First-principles data

| Crystal | Space group | experiment | Functional | Computed energy band gap [eV] |
|---|---|---|---|---|
| Ba2LaBiO6 | C2/m | band gap 1.6 eV (optical absorption) | HSE06 | 3.48 |
| TlPtO3 | C2/m | - | HSE06 | 2.66 |
| Li2MgS2 | P4_2/nmc, #137 | - | HSE06 | 4.39 |
| CaBeH4 | I4_1/a, #88 | - | HSE06 | 4.00 |